First-principles data

Formula, Symmetry, Case, Theory, Remark, Result, expt.
TiMoRu2, P4/mmm, -, PBEsol, -, density of states within about 0.2 eV of the Fermi level 0.746 states/eV per atom; mean Fermi velocity 4.396 10⁵ m/s, -
Ga3Al3As5Sb, #156, +2% isotropic strain within the (0001) plane, PBEsol, without LO-TO splitting, highest zone-center phonon 363 cm-1, -
Pd2NiSi6, #164, fixed Co2NiSi6 cell, PBE, -, density of states within about 0.2 eV of the Fermi level 0.285 states/eV per atom, -
MgZnO2, Pmn21, -1.6% uniaxial strain along [001], PBE, -, calculated smallest direct gap 1.697 eV, "MgZnO2 (alloy, P63mc): band gap = 4.5 eV (film)"
thortveitite-type manganese pyrophosphate, -, -, HSE06, -, largest spin moment on one atom 4.278 μB, -
hcp lanthanum, #194, -2.4% uniaxial strain parallel to [11-20], r2SCAN+D3(BJ), -, calculated band gap 0.00 eV, "unstrained La (fcc, Fm-3m): band gap = 0 eV (a metal, no gap)"
In5GaSe6, -, "ultrathin sheet, isotropic in-plane strain of +3%", r2SCAN+rVV10, -, calculated band gap 1.57 eV, -
Nb4VN5, #139, +3% isotropic strain within the (100) plane, HSE06, -, calculated band gap 0.00 eV, -
CsKSn2Cl6, #123, -, PET-OMat-S+D3(BJ) (machine-learned potential), -, volume 34.0 Å³/atom, -
Cs2RbF3, I4/mmm, "+2.4% biaxial strain in the (110) plane, other dimensions held", PBE0@PBE, -, calculated smallest direct gap 7.922 eV, -
NiTiO3, R3c, -, PBE, -, calculated band gap 1.17 eV, -
ordered Sc0.875In0.125N, #10, -3.6% uniaxial strain parallel to [001], PET-OMAD-S (machine-learned potential), -, volume 11.1 Å³/atom, -
MnWF6, R-3, -1.6% biaxial strain in the (0001) plane, PBE, -, lattice constant a 5.554 Å; lattice constant c 14.46 Å; density 4.550 g/cm³; mean distance to the nearest neighbour 2.004 Å; shortest distance from F to its first shell of neighbours 1.988 Å; longest distance from F to its first shell of neighbours 2.121 Å, -
Ta2Be, #140, fixed Ta2Si cell, PBEsol, -, "density of states within about 0.2 eV of the Fermi level 0.679 states/eV per atom; Drude plasma energy (mean over directions) 4.022 eV; Drude plasma energy (in the basal plane) 3.788 eV; Drude plasma energy (along c) 4.454 eV; resistivity times mean free path, ρλ (mean over directions) 12.16 10⁻¹⁶ Ω m²; resistivity times mean free path, ρλ (in the basal plane) 13.84 10⁻¹⁶ Ω m²", -
WMo2Pt6, #12, -0.8% uniaxial strain parallel to [001], EAM (force field), -, "energy relative to the unstrained cell 0.403 meV/atom; uniaxial stress, positive in tension -1.154 GPa", -
TiMo2Ni9, #160, -0.5% uniaxial strain parallel to [0001], PET-OMat-S (machine-learned potential), -, volume 11.8 Å³/atom, -